Computed values

TaSn2 in I4/mcm was studied in PBEsol, where its volume equals 21.8 Å³/atom. In the lab, TaSn2 (Fddd) shows a volume of 22.04 Å³/atom (diffraction).

Neutral oxygen at an interstitial site (O_i) in monoclinic CaSb3 in C2/m, No. 12 (periodic cell with 32 atoms) was studied in HSE06 (remark: doubtful: the cells may differ in a second way, such as a distortion that only some of them made, so their differences needn't come from the stated change), where its density of states within about 0.4 eV of the Fermi level equals 0.079 states/eV per atom.

The (110) surface of triclinic RbSnCl2I in P-1, No. 2 (thickness t = 18.4 Å) was studied in sX-LDA, where its calculated band gap equals 3.10 eV.

The (100) surface of tetragonal ZrTa2N in P4/nmm, No. 129 (thickness t = 4.9 Å) was studied in r2SCAN, where its density of states within about 0.2 eV of the Fermi level equals 0.666 states/eV per atom.